First-principles data

1. CuAgN [P63/mmc], P63/mmc symmetry prior to optimization: PBE+D2 electronic density of states near the Fermi level (within about 0.2 eV) 0.619 states/eV per atom
2. Sn3HfS7Se [Pm], -1% uniaxial deformation along [100]: SevenNet-0+D3(BJ) (machine-learned potential) volume per atom 22.2 Å³ per atom
3. Pd3PtSiGe3 [Pm], (001)-plane biaxial strain: +2%: PET-MAD-S 1.6 (machine-learned potential) energy relative to the unstrained structure 6.951 meV/atom, mean biaxial stress (tension positive) 3.377 GPa
4. ordered Ta0.4Nb0.6P [Immm]: DFT-PBEsol formation enthalpy -0.61 eV/atom
5. Re3WB8 [Imm2]: PET-OMAD-S (machine-learned potential) formation enthalpy -0.45 eV/atom
6. SnCsClI2 [Pmmm], +1% (001) biaxial strain, out-of-plane dimension fixed: DFT-PBEsol calculated energy gap 1.53 eV
7. Si2CO6 [C222]: HSE06@PBE calculated energy gap 7.85 eV
8. Mo2TaN3 [P-6m2]: DFT (LDA) formation enthalpy -0.99 eV/atom
9. LiCrO2 [C2/m]: AM05+U magnetization M 0.00 μB/atom
10. ReVS4, 2D sheet: DFT (LDA) electron effective mass 0.53 m0
11. GeSc4Te7 [P-3m1]: rev-vdW-DF2 density 5.435 g/cc, average distance from each atom to its closest neighbor 2.888 Å, a-axis lattice constant 4.129 Å, lattice parameter c 23.71 Å, ⟨d⟩ from the Sc site to its 6 NNs 2.942 Å
12. Ta4BC [P4/nbm]: MS2 (remark: doubtful: it includes the strain energy of another functional's geometry) formation enthalpy -0.33 eV/atom
13. NiPt3GeSi3 [Pm], under an applied pressure of 7.5 GPa: DFT-PBEsol electronic density of states near the Fermi level (within about 0.2 eV) 0.265 states/eV per atom
14. PdAs2 [C2/c]: PET-OMat-S (machine-learned potential) Voigt–Reuss–Hill shear modulus 33.31 GPa, Hill-averaged Young's modulus 87.08 GPa, ν_VRH 0.307, longitudinal sound speed in the polycrystalline material 4.162 km/s, transverse elastic wave velocity in the polycrystal 2.197 km/s, Debye temperature from elastic constants 266.9 K
15. PtIrSi2 [P21/m], +1.5% (001) biaxial strain, out-of-plane dimension fixed: revTPSS electronic density of states near the Fermi level (within about 0.2 eV) 0.143 states/eV per atom
16. Co6TaTi [P4/mmm], (100)-plane biaxial strain: +3%: DFT-PBEsol electronic density of states near the Fermi level (within about 0.2 eV) 1.116 states/eV per atom, spin polarization around the Fermi energy -70.92 %, largest local magnetic moment (spin contribution) 1.044 μ_B
17. Sb4AlP2As3 [I-4m2], with the lattice vectors of In4AlP2As3: DFT-PBEsol electronic density of states near the Fermi level (within about 0.2 eV) 0.452 states/eV per atom
18. ilmenite-type SnCaO3, under an applied pressure of 3 GPa: HSE06@PBE calculated energy gap 4.85 eV; vs expt.: SnCaO3 (R-3) at ambient pressure: band gap 4.4 eV (powder, optical absorption)
19. V2Ti3CN4 [R3m], under an applied pressure of 12 GPa: GFN1-xTB (tight binding) volume per atom 8.2 Å³ per atom
20. bcc Fe [Im-3m], +2.25% uniaxial strain along [110], other dimensions held: SCAN (remark: doubtful: it includes the strain energy of another functional's geometry) energy relative to the unstrained structure -6.493 meV/atom
21. ZrO2 [Pbcn]: DFT-PBEsol (remark: doubtful: it relaxed to a cell whose proportions differ from the given one's by over 8%) calculated direct band gap 4.088 eV; vs expt.: ZrO2 (monoclinic, P21/c): smallest direct gap 5.3 eV (electron energy loss spectroscopy)
22. ordered PbS0.5Te0.5 [R-3m], (11-20)-plane biaxial strain: -0.5%: optB88-vdW volume per atom 32.0 Å³ per atom
23. ScInAl2N4 [P2/m]: DFT-PBE volume per atom 10.3 Å³ per atom
24. cubic perovskite BiAlO3 [Pm-3m], under an applied pressure of 10 GPa: DFT (r2SCAN) volume per atom 10.2 Å³ per atom